Simulation summary

Calculations on a sheet of ZnTe in R-3m (3 layers) with mTASK yield a calculated direct gap Eg,dir of 1.831 eV. Measurements on bulk ZnTe (zincblende, F-43m) find a band gap of 2.3 eV. Calculations on a sheet of BiAs3S6 in P21/m (2 layers) with HSE06+D3 yield a calculated direct gap Eg,dir of 1.539 eV. Calculations on the (100) surface of Mg3SSe2 in Immm (5.7 Å film) with HSE06 yield a calculated direct gap Eg,dir of 1.217 eV. With r2SCAN+D3(BJ), we obtain for ordered GaTe0.5Se0.5 in Pnma a calculated direct gap Eg,dir of 0.983 eV. As measured, GaTe0.5Se0.5 (alloy, monoclinic, C2/m) has a band gap of 1.8 eV (nanostructure, photoluminescence). With PBEsol, we obtain for the (001) surface of Mg3WO6 in P21/c (11.3 Å film) a calculated direct gap Eg,dir of 3.092 eV. With HISS+SOC, we obtain for the (010) surface of ZrO2 in C2/m (10.4 Å film) a calculated direct gap Eg,dir of 5.662 eV. When bulk ZrO2 (monoclinic, P21/c) is measured, the smallest direct gap is 5.3 eV (electron energy loss spectroscopy). With HSE06, we obtain for the (010) facet of Pb3S2Se in P21/m (6.3 Å thick layer) a calculated direct gap Eg,dir of 1.461 eV. With r2SCAN+D3(BJ), we obtain for a two-dimensional crystal of Hf2ZrSnS8 in C2/m (3-layer-thick film) a calculated direct gap Eg,dir of 1.552 eV.